Calculated properties

| Formula | Symmetry | System | Theory | Remark | Result | lab value |
|---|---|---|---|---|---|---|
| MgP2TiSe6 | C2 | - | HSE06+D3(BJ)-ATM | not the ground state | largest spin moment on one atom 1.319 μB | - |
| NbTaO5 | C2/m | - | DFT-r2SCAN | - | shortest distance from Ta to its first shell of neighbours 1.918 Å; longest distance from Ta to its first shell of neighbours 2.169 Å | - |
| Ag2Cl3 | R-3c | - | GFN1-xTB (tight binding) | - | volume 23 Å³/atom | - |
| RhCu | P-6m2 | - | revPBE | - | density of states within about 0.2 eV of the Fermi level 1.300 states/eV per atom; mean Fermi velocity 2.853 10⁵ m/s; spin polarisation near the Fermi level -16.01 %; largest spin moment on one atom 0.258 μB | - |
| Al2SeS | P3m1 | -0.8% biaxial strain in the (0001) plane | DFT-HSE06 | - | calculated band gap 2.1 eV | - |
| trigonal Se | P3221 | -1.5% uniaxial strain along [11-20] | revPBE+D3 | - | lowest optical phonon at the zone centre (negative if imaginary) 110.7 cm⁻¹ | - |
| PbSiGe2 | P3m1 | +1.5% biaxial strain in (0001), no Poisson relaxation | DFT-r2SCAN | - | density of states at the Fermi level 0.200 states/eV per atom | - |
| In3GaSe3S | P3m1 | at 4 GPa | rVV10 | without LO-TO splitting | highest zone-center phonon frequency 280 cm-1 | - |
| fluorite-type CuAl2 | - | under biaxial strain of +1% in the (111) plane | DFT-PBE | - | calculated band gap 0.0 eV | unstrained CuAl2 (CuAl2 type, I4/mcm): band gap = 0 eV (a metal, no gap) |
| IrPtAgAl | P4mm | - | DFT-PBE | - | volume 15 Å³/atom | - |
| wurtzite zinc telluride | P63mc | - | DFT (LDA) | - | volume 27 Å³/atom | volume = 27.59 Å³/atom (diffraction) |
| Ta5TiC3Si3 | Cm | -0.75% biaxial strain in the (001) plane | PET-OMAD-S (machine-learned potential) | - | energy relative to the unstrained cell 1.820 meV/atom; mean in-plane stress, positive in tension -2.718 GPa | - |
| GaGeSbTe4 | I-4m2 | - | DFT-PBEsol | - | formation energy 0.0 eV/atom | - |
| MnNb2O6 (manganese niobate) | P42/mnm | +1.6% [110] uniaxial strain | DFT-PBE | - | net magnetic moment 0.6 μB/atom | - |
| Fe2CoNiB4 | Pm | +2% biaxial strain in the (001) plane | DFT-PBE | - | lattice constant a 4.052 Å; lattice constant b 3.044 Å; lattice constant c 5.188 Å; density 7.074 g/cm³; mean distance to the nearest neighbour 1.968 Å; shortest distance from Fe to its first shell of neighbours 2.088 Å | - |
| Co4GeSi3 | R3 | -3.6% biaxial strain in (10-10), no Poisson relaxation | MACE-MPA-0 (machine-learned potential) | - | energy relative to the unstrained cell 57.99 meV/atom; mean in-plane stress, positive in tension -25.63 GPa | - |
| NbTaN2 | P-6m2 | P-6m2 atomic arrangement with 62% mixed pairs | DFT-PBE | - | density 11.46 g/cm³; mean distance to the nearest neighbour 2.235 Å; lattice constant a 5.912 Å; lattice constant c 5.782 Å | - |
| Zn4CdS5 | R3m | +4.5% shear, axes [0001] and [1-100] | Stillinger-Weber (force field) | - | energy relative to the unstrained cell 3.520 meV/atom; shear stress 1.272 GPa | - |
| SnNiCu2 | Pm | -1% [100] uniaxial strain | DFT-PBEsol | - | lattice constant a 4.627 Å; lattice constant b 4.285 Å; lattice constant c 5.345 Å; density 9.542 g/cm³; mean distance to the nearest neighbour 2.573 Å; shortest distance from Cu to its first shell of neighbours 2.534 Å | - |
| B1 niobium monocarbide | - | under biaxial strain of +1.5% in the (001) plane | DFT-PBE | - | lowest optical phonon at the zone centre (negative if imaginary) 473.5 cm⁻¹ | - |
| PbPt6Sb | P4/mmm | +1.5% [110] uniaxial strain | DFT-r2SCAN | - | volume 17 Å³/atom | - |
| Mg2GeSiO6 | R3 | - | HSE06@PBE | - | calculated smallest direct gap 6.561 eV | - |
| V5B2Si | I4/mcm | +0.8% biaxial strain in the (100) plane | DFT (LDA) | - | density of states within about 0.4 eV of the Fermi level 0.497 states/eV per atom | - |
| LiLaMo2O8 | I-4 | at 2 GPa | HSE06@PBE | - | calculated band gap 5.3 eV | - |